With optB88-vdW, we obtain for sphalerite-type CdTe (strained +4.5% in shear between [001] and [110]) (remark: doubtful: the differences between the cells may be largely numerical noise or rounding; without LO-TO splitting) a highest-frequency Γ mode without LO–TO splitting of 134 cm-1. In experiments on unstrained CdTe (F-43m), the highest zone-centre phonon is 141 cm⁻¹ (Raman scattering).